Calculated properties

Task: estimate the DFT-LDA result for Cs₂InH₅ (space group P4/mmm, #123).
Answer: volume 19.8 Å³ per atom

Task: estimate the PET-OMat-S+D3(BJ) (machine-learned potential) result for F (space group I4/m, #87).
Answer: volume 17.0 Å³ per atom

Q: What does DFT (PBEsol) give for CaMgAg₃AuIn₂ (space group Cm, #8)?
A: The volume is 19.6 Å³ per atom.

Q: What does DFT (PBEsol) give for Gd₄GeAsSe₂ (space group P2/m, #10)?
A: The volume is 24.5 Å³ per atom.

Q: What does r2SCAN+D3(BJ) give for WHfS2Te2 (space group P-3m1)?
A: The volume is 22.2 Å³ per atom.

Task: estimate the HSE06 hybrid DFT result for PtAl₄Pb (space group P4/mmm, #123).
Answer: volume 20.3 Å³ per atom

Task: estimate the r2SCAN meta-GGA result for CaSiN₂ (space group P4/nmm, #129).
Answer: volume 11.5 Å³ per atom
In experiments on CaSiN2 (Pbca), the volume is 12.11 Å³/atom (150 K, diffraction).

Q: What does DFT (PBEsol) give for Zr₂NiSi₃ (space group P6₃/mmc, #194)?
A: The volume is 14.4 Å³ per atom.